Simulation summary

Crystal	Symmetry	System	Functional	Remark	Result	measured
YPt2Si	Pnma	-	r²SCAN	-	bulk modulus 157 GPa	-
Ca2OsH6	Fm-3m	-	r²SCAN	-	theoretical band gap 3.10 eV	-
Ba(BrO3)2·H2O	C2/c	-	HSE	-	theoretical band gap 6.02 eV	-
NiAuSn(101) slab	Pnma	ISPIN = 1	r²SCAN	-	work function 4.52 eV	-
CaIrSn2	Cmcm	-	r²SCAN	-	theoretical band gap 0.00 eV	-
antiperovskite Fe3RhN	Pm-3m	-	r²SCAN	-	net magnetic moment 1.92 μB/atom	net moment 1.66 μB/atom (from the saturation magnetisation)
ScI3	R-3	-	r2SCAN+rVV10	-	density 4.66 g/cm³; energy above competing phases -250 meV/atom; cohesive energy 3.58 eV/atom	density 4.65 g/cm³, cohesive energy 3.23 eV per atom (heats of formation)
La3Ni13B2	P6/mmm	-	r²SCAN	the magnetic order is undecided	net magnetic moment 0.00 μB/atom	-
SrCu2GeS4	I-42m	-	AFQMC on cohesion (against r2SCAN)	-	correction by AFQMC to the cohesive energy 0.00 eV per atom	-
V2RuN	P6_3/mmc	-	r²SCAN	-	shear modulus 142 GPa; Young's modulus 367 GPa	-
Ce3Fe2Ni7	R-3m	-	r²SCAN	-	magnetisation μ0M in r2SCAN 0.31 T	-
LiFeGeO4	Imma	-	r2SCAN+U	-	shear modulus 81 GPa; Young's modulus 204 GPa	-
orthorhombic perovskite CaZrO3	-	-	diffusion Monte Carlo on cohesion (with LDA's fixed nodes, against r2SCAN)	-	correction by diffusion Monte Carlo to the cohesive energy 0.03 eV per atom	-
C15 LaRh2	-	-	r²SCAN	-	formation energy -0.73 eV/atom	-
S2N2	P2_1/c	-	rev-vdW-DF2	-	lattice energy 80.4 kJ/mol	-
KAlO2	Fd-3m	-	r²SCAN	-	formation energy -2.75 eV/atom	KAlO2 (Pbca): formation enthalpy -1141 kJ/mol (298 K)
hexagonal delafossite YCuO2	-	-	r²SCAN	-	net magnetic moment 0.00 μB/atom	-
Sb2(SO3)2(SO4)	C2/c	(110) surface plane	r²SCAN	-	surface energy 0.26 J/m2	-
Mo5Ge3	I4/mcm	-	r²SCAN	-	volume 15.0 Å³/atom	-
Mn3Ga4(11-2) slab	C2/m	-	r²SCAN	-	surface energy 1.04 J/m2	-
Y2CoRu3	R-3m	-	r²SCAN	-	volume 17.1 Å³/atom	-
La6Ir2O	P21/c	(101) surface	r²SCAN	-	work function 2.77 eV	-
AgZnGaS3	Cm	-	r2SCAN+rVV10	-	bulk modulus 75 GPa	-
Mn3Al10	P6_3/mmc	ISPIN = 1	r²SCAN	-	theoretical band gap 0.00 eV	-
Hg4SeS3(010) slab	Pmn2_1	-	r2SCAN+rVV10	-	surface energy 0.31 J/m2	-
SrI2	Pnma	-	HSE	-	theoretical least direct gap 4.77 eV	-
Mn2V3O8	C2/m	-	r2SCAN+U+rVV10	-	net magnetic moment 0.00 μB/atom	-
SiSe	Pnma	(210) surface	r²SCAN	-	surface energy 0.01 J/m2	-
mazorite (Ba3(PO4)2)	-	-	AFQMC on the volume (with the RPA's size correction)	-	bulk modulus by AFQMC 82.2 GPa; volume by AFQMC 14.55 Å³ per atom; correction by AFQMC to the volume -1.2 %	volume 14.54 Å³/atom (diffraction)
ikunolite (Bi4S3)	R-3m	-	r2SCAN+D4	-	formation energy -0.28 eV/atom	-
TbPtIn5	P4/mmm	(113) surface	r²SCAN	-	surface energy 0.77 J/m2	-
Bi6IO12	R-3	-	r²SCAN	-	shear modulus 27 GPa; Young's modulus 72 GPa	-